{"formula": "MoSiC2", "sg": "P-4m2", "xc": "PET-OMat-S (machine-learned potential)", "atomic volume [Å³ per atom]": 12}
{"formula": "B2PN", "sg": "P-4m2", "case": "-2.4% biaxial strain in the (001) plane", "xc": "r2SCAN meta-GGA", "atomic volume [Å³ per atom]": 8}
{"formula": "Fe₂InAgTe₄", "sg": "I4̄2m", "case": "(001)-plane biaxial strain: +0.75%", "xc": "MACE-MPA-0 (machine-learned potential)", "atomic volume [Å³ per atom]": 31}
{"formula": "Mo₃WZrHf", "sg": "R3m", "case": "(0001)-plane biaxial strain: -3%", "xc": "PET-OMat-S (machine-learned potential)", "atomic volume [Å³ per atom]": 18}
{"formula": "Mn3CoSi4", "sg": "R3", "case": "-1% uniaxial strain along [0001]", "xc": "DFT (PBE)", "atomic volume [Å³ per atom]": 11}
{"formula": "MoMgSr₂O₆", "sg": "I4/m", "case": "under uniaxial strain of +2.4% in the [100] direction", "xc": "PET-OMat-S (machine-learned potential)", "atomic volume [Å³ per atom]": 13, "measured": "unstrained MoMgSr2O6 (P-1): volume 12.29 Å³/atom (diffraction)"}
{"formula": "Bi", "sg": "P4/nmm", "xc": "SCAN", "remark": "doubtful", "atomic volume [Å³ per atom]": 34, "measured": "Bi (R-3m): volume 34.99 Å³/atom (4 K, diffraction)"}
{"formula": "BiSbSTe₂", "sg": "R3m", "xc": "PBE+D3(BJ)", "atomic volume [Å³ per atom]": 29}